DFT results

DFT-PBE predicts that CsMg4Sb3 in P4/mmm (treated as non-magnetic) has a calculated band gap of 1.01 eV. Experiment gives LaHfO2N (Pnma) a band gap of 3.35 eV. hybrid DFT (HSE06) predicts that LaHfO2N in I212121 has a calculated band gap of 3.55 eV. hybrid DFT (HSE06) predicts that Li2BeSiO4 in Pmn21 has a calculated band gap of 7.59 eV. hybrid DFT (HSE06) predicts that TaBO4 in I-4 has a calculated band gap of 6.45 eV.